SbAsO$_4$ (I4$_1$md, No. 109) by r2SCAN meta-GGA => volume per atom 12.5 Å³ per atom; vs experiment: SbAsO4 (P21/m): volume = 14.65 Å³/atom (diffraction)
Mg3ZnN (Pm-3m) by DFT (PBEsol) => volume per atom 15.4 Å³ per atom
aluminum diboride (P6/mmm, No. 191) by DFT (PBEsol) => volume per atom 8.5 Å³ per atom
OsAlCl$_6$ (R-3m, No. 166) by r2SCAN meta-GGA (remark: not the ground state) => volume per atom 32.8 Å³ per atom
YC2 (C2/m) by r2SCAN+SOC => volume per atom 13.2 Å³ per atom; vs experiment: YC2 (I4/mmm): volume = 13.95 Å³/atom (diffraction)
MgZn2F6 (P-31m) by PBEsol+D3(BJ) => volume per atom 11.0 Å³ per atom
MgInBr$_2$Cl (P4/mmm, No. 123) by MACE-MPA-0 (machine-learned potential) => volume per atom 28.6 Å³ per atom
CdHg$_3$Tl$_4$Cl$_4$ (I-42m, No. 121) by PET-OMat-S (machine-learned potential) => volume per atom 32.7 Å³ per atom